DFT results

AgCu₃ (100) [P4/nmm], 6.8-Å-thick slab by PBEsol → E_vac − EF 4.4 eV
teepleite (Na₂H₄BO₄Cl) by HSE06 → computed largest eigenvalue gap in the neighborhood of the Fermi level 6.591 eV, computed E_LUMO − E_HOMO 6.591 eV
Ga4AlAsSb4 [Imm2] by SOGGA → computed E_LUMO − E_HOMO 0.183 eV
CaIr₂GaSi (100) [P4/nmm], 8.2-Å-thick slab by LDA → N(E) within ~0.2 eV of EF 0.429 states/eV per atom
Ni₆SiS₂ (100) [I4mm], 6.9-Å-thick slab by HISS → N(E) within ~0.2 eV of EF 0.410 states/eV per atom
Fr3OI [P63/mmc], (10-10) surface, 21.1 Å film by TM → VBM depth below vacuum 3.2 eV
Zr₂NbSi₂ [P4/mbm], substitutional Mn impurity at the Nb site, substituted fraction x = 1/6 by r²SCAN → N(E) within ~0.4 eV of EF 0.473 states/eV per atom, near-EF spin polarization -3.25 %, net spin magnetization integrated over the cell 3.417 μ_B, maximum local spin moment 3.914 μ_B
HfTi₂SiC₄ [P3m1] by PET-MAD-S 1.6 (machine-learned potential) → formation enthalpy -0.3 eV atom⁻¹
Ga₄Al₃N₇ [R3m], substitutional C impurity at the N site (site 7 of 7), doped with 14.3% carbon by HSE06 (remark: doubtful) → computed largest eigenvalue gap in the neighborhood of the Fermi level 1.586 eV, net spin magnetization integrated over the cell 0.120 μ_B, maximum local spin moment 0.064 μ_B
Li3AgF4 [Pm-3m] by optB88-vdW (remark: doubtful: the cell and its end members may not have kept one structure) → energy relative to the composition-weighted average of LiF and AgF in their Fm3̄m forms 229.1 meV/atom
NbW₂SnS₈ [P3m1], neutral S-site vacancy (site 4 of 8), supercell size: 36 atoms by r²SCAN → N(E) within ~0.4 eV of EF 0.143 states/eV per atom
AuBi₂Sb (101̄0) [R3̄m], 7.4-Å-thick slab by HISS (remark: doubtful: it includes the strain energy of another functional's geometry) → E_surf 0.3 J/m^2
K₂SrBe₂F₈ [R3̄m], substitutional Ga impurity at the Be site, substituted fraction x = 1/8 by PBEsol (remark: doubtful: two programs disagree under PBEsol) → maximum local spin moment 0.162 μ_B
TiTe2 [P63mc], sheet, 1 layer by vdW-DF-cx → E_vac − EF 5.0 eV; vs observed: TiTe2 (1T-CdI2 type, P-3m1): work function 5.5 eV ((001) face, very-low-energy electron diffraction)
In12Ga2SnP13 [R3] by PBEsol → computed largest eigenvalue gap in the neighborhood of the Fermi level 0.399 eV, computed E_LUMO − E_HOMO 0.000 eV
TbB12 [Fm-3m] by LDA+U → net magnetization 0.5 μB/atom